{"formula": "Ge5Te6", "sg": "R-3m, no. 166", "xc": "DFT-PBEsol", "magnetic moment per atom [Bohr magnetons per atom]": 0.00}
{"formula": "MgZn2S3", "sg": "Cmc2_1, no. 36", "xc": "perturbation theory (r2SCAN)", "high-frequency dielectric constant used as input to AMSET": 4.8}
{"formula": "δ-Pd2Al3(0001) surface", "xc": "r2SCAN+rVV10", "surface energy σ [J/m2]": 1.79}
{"formula": "RbAlP", "sg": "C2/m, no. 12", "xc": "r2SCAN+rVV10", "magnetic moment per atom [Bohr magnetons per atom]": 0.00}
{"formula": "BaPd2Al5", "sg": "P4mm, no. 99", "xc": "DFT-r2SCAN", "theoretical density [g/cm3]": 4.97, "ΔE vs. competing phases [meV per atom]": 92, "E_coh per atom [eV/atom]": 4.07, "electronic DOS g(EF) [per eV per atom]": 0.40}
{"formula": "Bi2ScSe4Cl", "sg": "C2/m", "xc": "r2SCAN+rVV10", "V/N [Å³ per atom]": 25.8}
{"formula": "Mg2Zn2TeSe3", "sg": "C2", "xc": "HSEsol", "remark": "without LO-TO splitting", "highest Γ-point phonon frequency [1/cm]": 294}
{"formula": "Li3PdH2", "sg": "P-3m1, no. 164", "xc": "DFT-r2SCAN", "electrical resistivity due to phonon scattering at 300 K in the direction of highest conductivity, calculated with r²SCAN [μΩ cm]": 4.35}
{"formula": "Ti4SiC2", "sg": "Cmcm, no. 63", "xc": "DFT-r2SCAN", "ΔHf [eV/atom]": -0.78}
{"formula": "In2Ga4O9", "sg": "C2/m", "xc": "an optimally tuned hybrid (PBE-based, with a spin-orbit correction)", "computed direct–fundamental bandgap difference (optimally tuned hybrid functional) [eV]": 0.01}
{"formula": "Cu2CdGeTe2S2", "sg": "C2, no. 5", "case": "temperature: 600, bands: hse06, carriers: holes, doping: 19", "xc": "AMSET without the carriers' screening of phonons (r2SCAN's bands fitted to HSE06's, with spin-orbit coupling)", "polar optical phonon (POP) fraction of intrinsic hole scattering at 600 K [%]": 90, "hole POP scattering rate at 600 K (undoped crystal) [per ps]": 50.1, "S (AMSET, p = 10¹⁹ cm⁻³, T = 600 K) [μV/K]": 352}
{"formula": "BaCaMgP2", "sg": "Cmc2_1, no. 36", "xc": "DFT-r2SCAN", "maximum directional lattice thermal conductivity at 300 K from the Boltzmann transport equation with r2SCAN [W m-1 K-1]": 3.61}
{"formula": "chalcopyrite AgInSe2", "sg": "I-42d, no. 122", "case": "temperature: 900, bands: hse06, carriers: electrons, doping: 19", "xc": "r2SCAN's bands fitted to HSE06's (with spin-orbit coupling)", "band gap used in the calculation (HSE06 with spin-orbit coupling) [eV]": 0.88}
{"formula": "YScO2(O2)", "sg": "Cm, no. 8", "xc": "DFT-r2SCAN", "static dielectric constant ε0": 12.9}
{"formula": "MnFe2Cl8", "sg": "C2/m", "xc": "r2SCAN+U+rVV10", "ΔHf [eV/atom]": -1.16}
{"formula": "Ca3GeN3", "sg": "R-3, no. 148", "case": "temperature: 300, mass of: Ge, mass: 28.1", "xc": "Boltzmann equation in r2SCAN, with Ge's mass set to 28.1", "average lattice thermal conductivity at 300 K (BTE, r2SCAN) with the atomic mass of one element changed [W m-1 K-1]": 6.80, "phonon thermal conductivity κph in the highest-κ direction at 300 K, from the Boltzmann equation with r2SCAN and a modified mass for one element [W m-1 K-1]": 7.07, "lowest directional κL at 300 K (r2SCAN, phonon BTE, mass of one element altered) [W m-1 K-1]": 6.26, "κL,max/κL,min at 300 K (r²SCAN, BTE, mass of one element modified)": 1.13, "κ_lat (avg., isotopically pure, 300 K, r2SCAN-BTE, mass of one element modified) [W m-1 K-1]": 6.86, "mean relative phonon linewidth at 300 K (BTE, r2SCAN, one element's mass changed) [%]": 1.56}
{"formula": "Sr2GeO4", "sg": "Pna2_1, no. 33", "xc": "DFT-HSE06", "high-frequency dielectric constant": 3.10, "frequency of the softest optical mode at the Brillouin-zone center [1/cm]": 55, "highest Γ-point phonon frequency including LO–TO splitting [1/cm]": 828}
{"formula": "Na2W2O7", "sg": "P-1, no. 2", "xc": "r2SCAN+rVV10", "ΔHf [eV/atom]": -2.36, "experimental value": "Na2W2O7 (Cmce): formation enthalpy -2485 kJ/mol"}
{"formula": "Ag2MgSnS4", "sg": "P-42m", "case": "(001) surface", "xc": "r2SCAN+rVV10", "ionization energy [eV]": 5.53}
{"formula": "Ca3Ac2Sn4", "sg": "P2_1/c, no. 14", "xc": "DFT-HSE06", "computed Eg (direct) [eV]": 0.36}
{"formula": "clinopyroxene MgGeO3", "sg": "C2/c", "xc": "DFT-r2SCAN", "static dielectric constant ε0": 8.1, "experimental value": "MgGeO3 (Pbca): static permittivity 6.8 (polycrystal, microwave dielectric measurement)"}
{"formula": "La2(CN2)3", "sg": "C2/m, no. 12", "xc": "DFT-r2SCAN", "ΔHf [eV/atom]": -0.92, "experimental value": "La2(CN2)3 (phase not stated): formation enthalpy -229 kcal/mol (298 K)"}
{"formula": "Sc2SBr2", "sg": "R-3m", "case": "(0001) surface", "xc": "r2SCAN+rVV10", "WF [eV]": 3.98}
{"formula": "Y4Cu2AuSb8", "sg": "P-4m2, no. 115", "xc": "Meep, on r2SCAN+rVV10", "wire grid polarizer contrast ratio at 365 nm [dB]": 31.3, "WGP transmittance at 365 nm [%]": 66}
{"formula": "Li2Er2B2TeO10(010) surface", "sg": "P2_1/c, no. 14", "xc": "DFT-r2SCAN", "surface energy σ [J/m2]": 0.86}
{"formula": "cryolite-type Na3CuF6", "sg": "P21/c", "xc": "r2SCAN+U", "rigidity modulus [GPa]": 28, "elastic modulus [GPa]": 72}
{"formula": "ZnSc2S4 thiospinel", "xc": "DD-r2SCANH with spin-orbit coupling", "lowest direct band-to-band transition energy minus band gap in DD-r2SCANH [eV]": 0.00}
{"formula": "AgMg2GaS4", "sg": "I-42m", "xc": "DFT-r2SCAN", "rigidity modulus [GPa]": 21, "elastic modulus [GPa]": 57}
{"formula": "Ca3Ta2O8", "sg": "I41/a", "xc": "DFT-HSE06", "computed electronic band gap [eV]": 5.86}
{"formula": "Co2V2O7", "sg": "P2_1/c, no. 14", "xc": "r2SCAN+U", "bulk elastic modulus [GPa]": 109}
{"formula": "Sr3Hf2O7", "sg": "Ccce", "xc": "PBE0, of the electrons alone, at long wavelengths", "optical birefringence": 0.017, "n": 1.921}
{"formula": "Ba2La2MgZr3O12", "sg": "P1, no. 1", "xc": "DFT-HSE06", "computed electronic band gap [eV]": 5.17}